Simulation summary

* Chevrel-phase Mo6ErSe8: r²SCAN shear modulus 38.9 GPa, Young's modulus 101 GPa, Poisson ratio 0.29, density 7.45 g/cm³, hydrostatic bulk modulus 77.7 GPa, universal anisotropy index 1.3
* Mn3RhS6 [R-3]: r²SCAN shear modulus 32.6 GPa, Young's modulus 83.9 GPa, Poisson ratio 0.29, density 4.37 g/cm³, hydrostatic bulk modulus 65.8 GPa, universal anisotropy index 0.30
* CaLa6Y [P4/mmm]: r²SCAN shear modulus 18.1 GPa, Young's modulus 43.3 GPa, Poisson ratio 0.20, density 5.14 g/cm³, hydrostatic bulk modulus 24.1 GPa, universal anisotropy index 0.76
* GaGeSbSe [P3m1]: r²SCAN+rVV10 shear modulus 18.4 GPa, Young's modulus 45.7 GPa, Poisson ratio 0.24, density 5.22 g/cm³, hydrostatic bulk modulus 22.7 GPa, universal anisotropy index 3.5
* AlZn$_{2}$PdSr [Imm2]: r²SCAN shear modulus 22.7 GPa, Young's modulus 61.1 GPa, Poisson ratio 0.35, density 5.79 g/cm³, hydrostatic bulk modulus 66.1 GPa, universal anisotropy index 1.0
* Cr6GaSi [Pm-3]: r²SCAN shear modulus 119 GPa, Young's modulus 251 GPa, Poisson ratio 0.05, density 6.85 g/cm³, hydrostatic bulk modulus 93.7 GPa, universal anisotropy index 0.01
* SnZrSc [P4/nmm]: r²SCAN shear modulus 35.3 GPa, Young's modulus 92.8 GPa, Poisson ratio 0.32, density 5.93 g/cm³, hydrostatic bulk modulus 83.3 GPa, universal anisotropy index 1.8
* C$_{3}$H$_{5}$BrCuN$_{3}$S [P2$_{1}$/c]: r²SCAN+rVV10 shear modulus 6.2 GPa, Young's modulus 16.6 GPa, Poisson ratio 0.33, density 2.51 g/cm³, hydrostatic bulk modulus 15.5 GPa, universal anisotropy index 3.7
* AlMn$_{5}$Ta$_{2}$B$_{2}$ [P4/mbm]: r²SCAN shear modulus 127 GPa, Young's modulus 311 GPa, Poisson ratio 0.23, density 9.78 g/cm³, hydrostatic bulk modulus 183 GPa, universal anisotropy index 0.54
* Al$_{4}$ZnNi$_{2}$Hf [I4/mmm]: r²SCAN shear modulus 87.1 GPa, Young's modulus 215 GPa, Poisson ratio 0.23, density 6.86 g/cm³, hydrostatic bulk modulus 133 GPa, universal anisotropy index 0.09
* Mg9Si5 [R-3c]: r²SCAN shear modulus 42.8 GPa, Young's modulus 105 GPa, Poisson ratio 0.22, density 2.20 g/cm³, hydrostatic bulk modulus 62.1 GPa, universal anisotropy index 0.63
* Fe$_{7}$Ti$_{4}$Ge$_{6}$ [Im$\bar{3}$m]: r²SCAN shear modulus 60.6 GPa, Young's modulus 157 GPa, Poisson ratio 0.29, density 7.25 g/cm³, hydrostatic bulk modulus 126 GPa, universal anisotropy index 0.11
* AlZrAg$_{2}$ [Fm$\bar{3}$m]: r²SCAN shear modulus 27.1 GPa, Young's modulus 75.8 GPa, Poisson ratio 0.40, density 7.72 g/cm³, hydrostatic bulk modulus 124 GPa, universal anisotropy index 7.3
* Pd$_{5}$MnP [P4/mmm]: r²SCAN shear modulus 63.4 GPa, Young's modulus 169 GPa, Poisson ratio 0.33, density 9.83 g/cm³, hydrostatic bulk modulus 170 GPa, universal anisotropy index 0.56
* Sb$_{2}$O$_{3}$ [Pccn]: r²SCAN shear modulus 24.6 GPa, Young's modulus 54.9 GPa, Poisson ratio 0.12, density 5.66 g/cm³, hydrostatic bulk modulus 21.6 GPa, universal anisotropy index 1.4; vs measured: density 5.79 g/cm³ (valentinite), bulk modulus 27 GPa (powder, high-pressure X-ray diffraction)
* CrTaO4 [Cmmm]: r²SCAN+U shear modulus 118 GPa, Young's modulus 304 GPa, Poisson ratio 0.29, density 7.57 g/cm³, hydrostatic bulk modulus 232 GPa, universal anisotropy index 1.9; vs measured: CrTaO4 (alloy, P42/mnm): shear modulus 107 GPa, Young's modulus 268 GPa, bulk modulus 181 GPa